| compound | space group | case | method | result | observed |
|---|---|---|---|---|---|
| HgZn5S3Te3 | P3m1 | - | DFT (PBEsol) | ΔH_f -0.44 eV atom⁻¹ | - |
| Ba2ZnO3 | Immm | - | DFT-LDA | ΔH_f -2.55 eV atom⁻¹ | - |
| orthorhombic LaScO3 | Pnma | -0.8% biaxial strain in the (001) plane | SCAN+rVV10 | cell volume per atom 13.1 A^3/atom | unstrained LaScO3 (Pnma): volume = 13.31 Å³/atom (diffraction) |
| CaAu2Ga3 | P6/mmm | - | hybrid DFT (HSE06) | cell volume per atom 19.3 A^3/atom | - |